Computed values

HSE12s run on AgAlS2 [Pna21], +3% uniaxial strain along [001] finished: calculated direct band gap = 3.338 eV, E_strained − E_unstrained = 5.271 meV/atom, uniaxial stress (tension positive) = 2.681 GPa; vs expt.: unstrained AgAlS2 (I-42d): band gap = 3.13 eV (single crystal, room-temperature gap)